DFT results

PtS2 [P63mc], +1.6% biaxial strain in the (0001) plane
functional: r2SCAN+D3(BJ)
εzz (z normal to the (0001) plane): -1.939 %

Mg2Cd5STe6 [R3m, rhombohedral]
functional: PET-OMat-S (machine-learned potential)
Hill shear modulus: 12.95 GPa
E_VRH: 34.69 GPa
elastic stiffness constant C11: 56.02 GPa
elastic stiffness constant C12: 27.21 GPa
elastic stiffness constant C13: 23.39 GPa
elastic stiffness constant C33: 63.97 GPa

KRbCaZn2Se4 [Cm, monoclinic]
functional: SevenNet-l3i5+D3(BJ) (machine-learned potential)
E_form: -1.2 eV atom⁻¹

wolframite nickel tungsten oxide, (010) biaxial strain, ε = +1.5%
functional: r²SCAN
remark: not the ground state
maximum spin magnetic moment on a single atom: 1.685 Bohr magnetons
ΔE vs. the undeformed cell: 4.285 meV/atom
half-trace of the in-plane stress tensor (compression negative): 4.255 GPa
lab value: unstrained NiWO4 (P2/c): ordered moment 2.25 μB (single crystal, for Ni, single-crystal neutron diffraction)

Ca4IrRhAg2N2 [I4/mmm, tetragonal]
functional: LDA
remark: doubtful: it includes the strain energy of another functional's geometry
E_form: -0.7 eV atom⁻¹

In2Al5P7 [R3m]
functional: GAM
E_form: 0.0 eV atom⁻¹

AgYS2 [I4_1/amd, tetragonal]
functional: OFR2
mh* (harmonic average over directions): 0.473 m_0

TiVPd8 [P4/m]
functional: HSE
D(E) averaged from about 0.4 eV below to about 0.4 eV above EF: 0.484 states/eV per atom
spin polarization near EF: 24.40 %
maximum spin magnetic moment on a single atom: 2.318 Bohr magnetons
TiPd4–VPd4 mixing energy (I4/m endmembers as reference): -76.00 meV/atom

Mg2Hf2GeO8 [C2, monoclinic]
functional: r2SCAN+D3(BJ)-ATM
volume: 12 Å^3/atom

BaMg4Ga2Pb [P4/mmm, tetragonal]
functional: WC
D(E) averaged from about 0.2 eV below to about 0.2 eV above EF: 0.355 states/eV per atom

vanadium(III) nitride [I4_1md, tetragonal]
functional: HSE
calculated minimum vertical band gap: 0.616 eV

HgAs2 [P-3m1, trigonal]
functional: GGA-PBEsol
cell length a: 3.704 Å
lattice constant c: 5.634 Å
ρ_calc: 8.692 g/cm^3
average nearest-neighbor distance ⟨dNN⟩: 2.703 Å

Fe3CoNi2 [P4/mmm]
functional: GGA-PBEsol
remark: without LO-TO splitting
highest-frequency Γ mode without LO–TO splitting: 309 1/cm

Pt3S2Se2Te2 [P3m1, trigonal]
functional: BEEF-vdW
E_form: -0.3 eV atom⁻¹

AuInSn2 [P4mm]
functional: r2SCAN-L
remark: doubtful
mean Fermi speed: 8.236 10⁵ m/s

La4CuAl [P4/mmm, tetragonal]
functional: GGA-PBEsol
elastic stiffness constant C44: 22.01 GPa
Poisson's ratio νH in the Hill approximation: 0.273
longitudinal sound speed in the polycrystalline material: 2.955 km s⁻¹
vt (polycrystal): 1.652 km s⁻¹
Debye temperature derived from elastic moduli: 182.2 K